Calculated properties

rhombohedral Al1 O3 Y1 [R32], -1% uniaxial strain along [0001] by MACE-MPA-0+D3(BJ) (machine-learned potential) -> energy relative to the unstrained structure 0.617 meV per atom, uniaxial tensile stress (negative in compression) -1.703 GPa
tetragonal Al4 Sr1 [I4/mmm] by revPBE -> near-Fermi-level density of states (DOS, window half-width ≈ 0.2 eV) 0.252 states/eV per atom
alpha-WC by PET-OMAD-S (machine-learned potential) -> volume per atom 10 Å3/atom; vs experimental value: volume 10.38 Å³/atom (300 K, diffraction)
cubic Al1 As1 V6 [Pm-3] by DFT (PBE) -> volume per atom 14 Å3/atom
chalcopyrite MgSiAs2 [I-42d] by DFT (r2SCAN) -> calculated band gap 1.6 eV; vs experimental value: optical gap 1.83 eV (at an unstated temperature)
tetragonal Cu1 Ni2 [I4/mmm] by MACE-MPA-0 (machine-learned potential) -> ΔE_f 0.0 eV atom⁻¹
hexagonal Al1 P3 Sc2 [P-6m2] by DFT (PBEsol) -> near-Fermi-level density of states (DOS, window half-width ≈ 0.2 eV) 0.191 states/eV per atom
orthorhombic ordered W0.5Mo0.5O3 [Cmm2], +3% uniaxial strain along [001] by rSCAN -> calculated band gap 1.1 eV
tetragonal Cd1 O2 Sn1 [P4mm], at 3 GPa by r2SCAN+rVV10 -> volume per atom 16 Å3/atom
La2TiScO6 [P4/mmm] by DFT (PBEsol) -> volume per atom 12 Å3/atom
fluorite-type Al2Cu [Fm-3m] by DFT (PBEsol) -> near-Fermi-level density of states (DOS, window half-width ≈ 0.2 eV) 0.279 states/eV per atom, avg. Fermi velocity v_F 11.45 10⁵ m/s
trigonal Al1 Ga5 P6 [P3m1] by PET-MAD-S 1.6 (machine-learned potential) -> volume per atom 20 Å3/atom